Crystal; Symmetry; Case; Method; Remark; Result; experiment
Ga2AlN3; I-4m2; +4.5% shear strain between [100] and [001]; HSE06@PBE; -; calculated band gap 3.61 eV; Ga2AlN3 (alloy, P63mc): band gap 4.09 eV (film, photoluminescence peak)
InGaO3; Cm, monoclinic; biaxial ε_∥ = +3.6%, (001) plane; PBEsol; -; "energy relative to the unstrained cell 16.18 meV/atom; mean in-plane stress, positive in tension 6.335 GPa"; -
HfSiO4 (hafnium orthosilicate); I-4m2, tetragonal; biaxial ε_∥ = +0.75%, (001) plane; LDA; without LO-TO splitting; top optical phonon 806 cm-1; unstrained HfSiO4 (I41/amd): highest zone-centre phonon 1022 cm⁻¹ (powder, Raman spectroscopy)
Na2TaNbO6; R3; -; PW91; -; mean electron mass 0.64 m_e; -
WMo3Ir2Pt2; Pmm2, orthorhombic; +3.6% strain along [010], no Poisson relaxation; RPBE; -; density of states within about 0.2 eV of the Fermi level 0.589 states/eV per atom; -
ZrTiO4 (zirconium titanate); Cm, monoclinic; ε_[010] = +0.8%, uniaxial; LDA; -; volume 13.1 Å³/atom; -
TiSi2; Fm-3m; -; PET-MAD-S 1.6 (machine-learned potential); -; volume 17.2 Å³/atom; TiSi2 (Fddd): volume 14.14 Å³/atom (diffraction)
Al2PAs; R3m, rhombohedral; -; revPBE+D3(BJ); -; "transverse speed of sound in a polycrystal 3.814 km/s; elastic Debye temperature 458.7 K"; -
WMoS4; -; sheet, -2% biaxial strain in its plane; HSE06@PBE; -; electron affinity 3.59 eV; -
Ge5Si3; P3m1; at 1 GPa; TPSS; -; volume 22.0 Å³/atom; -
MoGeSi; I4mm; -; PBEsol; -; "lattice constant a 3.245 Å; lattice constant c 8.010 Å; density 7.741 g/cm³; mean distance to the nearest neighbour 2.618 Å"; -
InAlS3; P6_3/mmc, hexagonal; -; PBEsol; -; elastic Debye temperature 353.7 K; -
YNiC2; Amm2, orthorhombic; biaxial ε_∥ = -1%, (001) plane; LDA; -; volume 11.3 Å³/atom; -
Nb7Co6; R-3m, rhombohedral; -; r²SCAN; -; density of states within about 0.4 eV of the Fermi level 1.027 states/eV per atom; -
Ga2AlSb2As; P3m1, trigonal; -; PET-OMAD-S (machine-learned potential); -; energy of formation -0.18 eV/atom; -
Cd6S3Se2Te; P4/mmm; -; r²SCAN; doubtful; density of states within about 0.4 eV of the Fermi level 0.091 states/eV per atom; -